Computed values

* NiO [R-3m], +3% uniaxial deformation along [11-20]: LDA+U largest spin moment on one atom 1.711 μB [expt.: unstrained NiO (NaCl type, rhombohedrally distorted, R-3m): ordered moment = 1.8 μB (for Ni)]
* TiMoN2 [P3m1]: HSEsol largest spin moment on one atom 0.405 μB
* CdMnSe2 [Cm], +2.25% uniaxial strain along [001], other dimensions held: DFT (r2SCAN) largest spin moment on one atom 4.258 μB
* LiLa2RuO6 [P21/c]: PBE+rVV10L largest spin moment on one atom 1.916 μB [expt.: ordered moment = 2.2 μB (powder, for Ru, neutron diffraction)]
* Li2MnGeO5 [P4/nmm]: DFT (r2SCAN) largest spin moment on one atom 2.710 μB
* RbFeHfF7 [Cmcm]: PBE+U largest spin moment on one atom 3.800 μB
* Pd2CoF6 [P42/mnm]: DFT (r2SCAN) largest spin moment on one atom 2.680 μB
* CrV2CSi [Cmcm]: DFT (PBE) largest spin moment on one atom 0.920 μB